Simulation summary

| crystal | symmetry | system | experiment | method | remark | valence band maximum below the vacuum level [eV] |
|---|---|---|---|---|---|---|
| PbBr2 | R-3m | sheet, 1 layer | - | DFT-HSE06 | - | 7.7 |
| Zn5S3Se2 (11-20) | R3m | 7.6 Å thick | - | DFT (LDA) | - | 6.1 |
| Al3PAs2 (010) | Imm2 | 6.0 Å thick | - | HSE06@PBE | - | 6.0 |
| WSSe | - | Se_S[0] center in a sheet, 36-atom simulation cell, biaxially strained in-plane by -1% | - | DFT (LDA) | doubtful | 5.3 |
| InGaAlAs3 (11-20) | P3m1 | 4.1 Å thick | - | DFT-PBE | - | 5.3 |
| InScNP (11-20) | R3m | 7.5 Å thick | - | DFT-PBE | - | 4.9 |
| GaSb (110) | - | 17.6 Å thick | ionisation energy 4.91 eV ((110) face) | TPSS | - | 4.5 |
| KBiS2 | - | (11-20) film, about 10 Å thick, with Na for the outermost K | - | DFT (LDA) | - | 5.0 |
| Zn5S4Se (11-20) | R3m | 5.8 Å thick | - | PW91 | - | 6.1 |
| NaInF4 (11-20) | R-3m | 7.8 Å thick | - | DFT (LDA) | - | 8.5 |
| SbBr3 | C2/m | two-dimensional crystal, 4 ML | - | optB88-vdW | - | 6.7 |
| CdO | - | (001)-cut slab, ca. 7 Å thick, outermost cadmium exchanged for magnesium | - | DFT-PBEsol | - | 4.8 |
| Al2InGaO6 (10-10) | P-3m1 | 10.9 Å thick | - | DFT (LDA) | - | 6.2 |
| AgTaS3 | Cmcm | (110) surface, 6.6 Å film | - | DFT-PBE | - | 5.4 |
| InAl2AsBi2 (010) | Cm | 6.7 Å thick | - | DFT-r2SCAN | - | 4.7 |
| In3Se2S | Cm | two-dimensional crystal, 1L nanosheet | - | PBE+D4 | - | 6.1 |